First-principles data

We ran r2SCAN+rVV10 on a configurationally random alloy of Ga0.244In0.756Sb [F-43m, No. 216] and found that its V/N is 33.1 Å^3/atom. We ran r2SCAN+rVV10 on Cl3I4SSb3 [P3m1, No. 156] and found that its V/N is 35.5 Å^3/atom. We ran r2SCAN meta-GGA on TiTa3C4 [Pm-3m] and found that its V/N is 10.9 Å^3/atom. We ran r2SCAN meta-GGA on IrO6Y2 [P2_1/c, No. 14] and found that its V/N is 13.0 Å^3/atom. We ran r2SCAN+rVV10 on Br8GaIn2Pa [P2/m, No. 10] and found that its V/N is 36.9 Å^3/atom. When ordered AlSb0.125As0.875 [F-43m, No. 216] is calculated with r2SCAN meta-GGA, the V/N is 23.7 Å^3/atom. When Ba2F6OTi [Cc, No. 9] is calculated with r2SCAN meta-GGA, the V/N is 15.4 Å^3/atom. When Ba2F6OTi (Cc) is measured, the volume is 15.49 Å³/atom (diffraction). When BaCoSi [P4/nmm, No. 129] is calculated with r2SCAN+rVV10, the V/N is 25.3 Å^3/atom.